First-principles data

DFT-PBE predicts that rhombohedral Ge5N8Si (space group R-3m) (-3% biaxial strain parallel to (0001)) has a volume per atom of 9.4 Å³ per atom. PBE+U predicts that monoclinic BiFe7O12 (space group Cm) has a volume per atom of 10.9 Å³ per atom. DFT-PBEsol gives monoclinic Hf3N6TaTi2 (space group C2/m) (-4.5% biaxial strain parallel to (001)) a volume per atom of 10.0 Å³ per atom. DFT-PBE predicts that rock-salt NNb (pressurized to 4.5 GPa) has a volume per atom of 10.6 Å³ per atom. Experiment gives NNb (Fm-3m) at ambient pressure a volume of 10.52 Å³/atom (diffraction).